| Compound | Space group | Case | Functional | Remark | Result | experiment |
|---|---|---|---|---|---|---|
| RuNiAl2 | P4/mmm, #123 | (110) surface, film thickness 8.4 Å | GGA-PBEsol | - | density of states within about 0.2 eV of the Fermi level 0.554 states/eV per atom | - |
| CoCu | P-6m2, #187 | (11-20) surface, film thickness 6.2 Å | GGA-PBE | - | density of states within about 0.2 eV of the Fermi level 1.078 states/eV per atom; spin polarisation near the Fermi level -72.06 %; largest spin moment on one atom 1.889 μB | - |
| In2SbBi | P4mm | - | rVV10 | - | density of states within about 0.2 eV of the Fermi level 0.278 states/eV per atom; mean Fermi velocity 6.499 10⁵ m/s | - |
| InZrCN | P4/mmm, #123 | (110) surface, film thickness 9.3 Å | DFT-LDA | - | density of states within about 0.2 eV of the Fermi level 0.211 states/eV per atom | - |
| NbRu2Al | Fm-3m, #225 | - | GGA-PBEsol | - | density of states within about 0.2 eV of the Fermi level 0.081 states/eV per atom | - |
| hcp Ni | P63/mmc, #194 | - | GGA-PBE | - | density of states within about 0.2 eV of the Fermi level 1.948 states/eV per atom; mean Fermi velocity 2.188 10⁵ m/s; spin polarisation near the Fermi level -82.91 %; largest spin moment on one atom 0.650 μB | Ni (Fm-3m): ordered moment = 0.6 μB (for Ni, reduced to saturation at 0 K) |
| WGe2 | I4/mmm, #139 | (100) surface, film thickness 8.3 Å | r2SCAN meta-GGA | - | density of states within about 0.2 eV of the Fermi level 0.487 states/eV per atom | - |
| Mo | Im-3m | (110) surface, 6.6 Å film | WC | - | density of states within about 0.2 eV of the Fermi level 1.002 states/eV per atom | - |
| BiSb3 | R3m | (11-20) surface, 4.4 Å film | GGA-PBEsol | - | density of states within about 0.2 eV of the Fermi level 0.294 states/eV per atom | - |
| TiTaC2 | R-3m | (11-20) surface, 4.6 Å film | GGA-PBE | - | density of states within about 0.2 eV of the Fermi level 0.516 states/eV per atom | - |
| AuSbTe2 | R3m, #160 | (11-20) surface, film thickness 6.2 Å | PBE+D3(BJ) | - | density of states within about 0.2 eV of the Fermi level 0.504 states/eV per atom | - |
| MnCo | P-6m2, #187 | (11-20) surface, film thickness 6.1 Å | GGA-PBEsol | doubtful | density of states within about 0.2 eV of the Fermi level 1.972 states/eV per atom | - |